DFT results

DFT (r2SCAN) gives As2 Cu1 Eu2 Ni1 (Pc) a volume of 20.4 Å3/atom.
r2SCAN+U+rVV10 predicts that pyr-FeF$_3$ has a volume of 17.2 Å3/atom. In experiments on FeF3 (Fd-3m), the volume is 17.20 Å³/atom (diffraction).
r2SCAN+rVV10 predicts that As2 Mn2 Te1 Zn2 (I-4m2) has a volume of 22.1 Å3/atom.
DFT (r2SCAN) gives HfZr2Si3O12 (I41/amd) a volume of 10.9 Å3/atom.
r2SCAN+U predicts that NaSrFeF6 (P212121) has a volume of 14.4 Å3/atom. As measured, it has a volume of 14.51 Å³/atom (diffraction).
DFT (PBE) predicts that F4 Gd3 N2 Na1 (P-3m1) has a volume of 14.6 Å3/atom.
DFT (PBE) predicts that Te (I4/mcm) has a volume of 39.1 Å3/atom. As measured, Te (P3121) has a volume of 34.00 Å³/atom (diffraction).
DFT (r2SCAN) gives HfRuGe (Pnma) (no spin) a volume of 16.4 Å3/atom.
DFT (PBE) predicts that Li1 Na2 Sb1 (Cmcm) has a volume of 27.2 Å3/atom.
DFT (PBE) gives H1 Mn2 N2 Nb1 (P6$_3$/mmc) a volume of 8.8 Å3/atom.
r2SCAN+rVV10 predicts that Ac1 Cl4 Cu1 (P-6) has a volume of 25.8 Å3/atom.
hybrid DFT (HSE06) gives CaBeSiO4 (I-4) a volume of 11.6 Å3/atom.
r2SCAN+rVV10 gives Cl1 H3 K1 O4 P1 (P2$_1$) a volume of 13.9 Å3/atom.
r2SCAN+rVV10 gives simple cubic P a volume of 14.4 Å3/atom. As measured, P (Cmce) has a volume of 19.03 Å³/atom (293 K, diffraction).
DFT (r2SCAN) gives Co1 N2 Sr2 (I4/mmm) a volume of 18.6 Å3/atom.
DFT (PBE) predicts that B6 La1 (Pm-3m) has a volume of 10.2 Å3/atom. In experiments on B6 La1 (Pm-3m), the volume is 10.26 Å³/atom (diffraction).
DFT (r2SCAN) gives Cr1 Ni1 P4 (P2$_1$2$_1$2) a volume of 14.7 Å3/atom.
DFT (r2SCAN) predicts that PtRuF8 (P-1) has a volume of 12.6 Å3/atom.
r2SCAN+rVV10 predicts that cubic BaHfS$_3$ has a volume of 24.6 Å3/atom.
r2SCAN+rVV10 predicts that Bi1 Br1 Pb1 Te2 (Pnma) has a volume of 33.9 Å3/atom.
DFT (r2SCAN) gives Mo3S4 (R-3) (no spin) a volume of 19.3 Å3/atom. In experiments on Mo3S4 (R-3), the volume is 18.99 Å³/atom (diffraction).
r2SCAN+rVV10 predicts that Cs1 Ga1 Sn1 Te4 (C2) has a volume of 40.7 Å3/atom.
r2SCAN+rVV10 gives Au1 Cs3 F6 (I4/m) a volume of 21.8 Å3/atom.
DFT (PBEsol) gives Ba1 S2 Zn1 (Pnma) a volume of 24.0 Å3/atom.